Simulation summary

Measurements on NbAs (I41md) find a = 3.449, c = 11.665 Å.
Q: What does r2SCAN meta-GGA give for NbAs (niobium arsenide) [I41md]?
A: The length of lattice vector a is 3.458 Å and the unit-cell edge length c is 11.75 Å.

Experiment gives Mn2SiS4 (Pnma) a = 12.692, b = 7.435, c = 5.941 Å (olivine, orthorhombic, 300 K, powder XRD, on the paper's own axes).
Q: What does DFT (PBEsol) give for olivine-type Mn2SiS4 [Pnma] (remark: not the ground state)?
A: The length of lattice vector a is 12.49 Å, the length of lattice vector b is 7.313 Å and the unit-cell edge length c is 5.868 Å.